tetragonal HfZrSiGeO8 (I-4m2, no. 119) / DFT-LDA / average volume per atom 11.0 Å^3/atom
ZnTe (F-43m) / DFT (PBEsol) / average volume per atom 27.7 Å^3/atom [expt.: volume 28.22 Å³/atom (diffraction)]
monoclinic Ni3In2Bi2 (C2/m, no. 12) / MACE-MPA-0 (machine-learned potential) / average volume per atom 19.8 Å^3/atom
trigonal VAlBi (P3_112, no. 151) / DFT-LDA (remark: doubtful) / average volume per atom 17.6 Å^3/atom
zincblende beryllium monosulfide (F-43m, no. 216) / DFT-LDA / average volume per atom 13.9 Å^3/atom
hexagonal NbWMo2Te8 (P-6m2, no. 187) / rVV10 / average volume per atom 27.0 Å^3/atom
tetragonal titanium orthosilicate (TiSiO4) (I4_1md, no. 109) / rigid-ion Morse (force field) / average volume per atom 9.4 Å^3/atom
trigonal lithium metaniobate / DFT (PBE) / average volume per atom 10.9 Å^3/atom [expt.: volume 10.62 Å³/atom (293 K, diffraction)]
In6Ga6P9Sb2As (Pm) / PET-OMat-S (machine-learned potential) / average volume per atom 25.2 Å^3/atom
monoclinic BiSbTe3 (P2/m, no. 10) / PBE+D3(BJ) / average volume per atom 32.6 Å^3/atom
orthorhombic YbZrSi2 (Amm2, no. 38) / MACE-MPA-0 (machine-learned potential) / average volume per atom 19.6 Å^3/atom
rhombohedral In2NP (R3m, no. 160) / SevenNet-l3i5 (machine-learned potential) / average volume per atom 20.5 Å^3/atom
rhombohedral dithallium oxide (Tl2O) (R-3m, no. 166) / r2SCAN+D4 / average volume per atom 23.1 Å^3/atom [expt.: volume 22.51 Å³/atom (diffraction)]
indium(II) telluride-II / MACE-MPA-0 (machine-learned potential) / average volume per atom 31.2 Å^3/atom [expt.: volume 29.22 Å³/atom (diffraction)]
rhombohedral InB3P2Sb2 (R3m, no. 160) / r2SCAN meta-GGA / average volume per atom 18.2 Å^3/atom
monoclinic PtPdNi2Si2Ge2 (Pm, no. 6) / r2SCAN meta-GGA / average volume per atom 14.1 Å^3/atom
Zn3CdO4 (P-43m) / SevenNet-0 (machine-learned potential) / average volume per atom 13.5 Å^3/atom
cubic Sn7Si (P-43m, no. 215) / PET-OMAD-S (machine-learned potential) / average volume per atom 32.7 Å^3/atom
tetragonal BaCa3F4Cl4 (I4mm, no. 107) / DFT (PBE) / average volume per atom 19.6 Å^3/atom
monoclinic Bi4Sb2Te9 (C2/m, no. 12) / r2SCAN+D3(BJ) / average volume per atom 34.5 Å^3/atom
hexagonal BaTiS3 (P63/mmc) / SevenNet-0 (machine-learned potential) / average volume per atom 23.6 Å^3/atom [expt.: volume 22.92 Å³/atom (diffraction)]
SiC (R-3m) / MACE-MPA-0 (machine-learned potential) / average volume per atom 11.0 Å^3/atom [expt.: SiC (R3m): volume 10.35 Å³/atom (diffraction)]
CuPt-ordered InGaP2 (R3m) / DFT (PBEsol) / average volume per atom 22.7 Å^3/atom
orthorhombic NaLiH4O2Cl2 (Cmcm, no. 63) / r2SCAN meta-GGA / average volume per atom 12.5 Å^3/atom
orthorhombic Mg3PAs (Cmme, no. 67) / DFT (PBEsol) / average volume per atom 22.4 Å^3/atom
alpha-PbO2-type silicon(IV) oxide / SevenNet-0+D3(BJ) (machine-learned potential) / average volume per atom 7.8 Å^3/atom [expt.: SiO2 (P3221): volume 12.56 Å³/atom (diffraction)]
cubic perovskite sodium trifluorozincate / DFT (PBE) / average volume per atom 13.4 Å^3/atom [expt.: NaZnF3 (Pnma): volume 11.72 Å³/atom (293 K, diffraction)]
zinc-blende GaAs (F-43m) / Tersoff (force field) / average volume per atom 22.6 Å^3/atom [expt.: volume 22.59 Å³/atom (diffraction)]
W2Se3S (Cm) / PBE+D3(BJ) / average volume per atom 19.3 Å^3/atom
delafossite LaCuO2 (R-3m, no. 166) / DFT (PBE) / average volume per atom 18.4 Å^3/atom [expt.: volume 18.10 Å³/atom (diffraction)]
orthorhombic MgSn4GeO6 (Pmm2, no. 25) / r2SCAN+rVV10 / average volume per atom 16.5 Å^3/atom
Ca3NiTiO6 (R-3c) / rigid-ion Morse (force field) / average volume per atom 12.1 Å^3/atom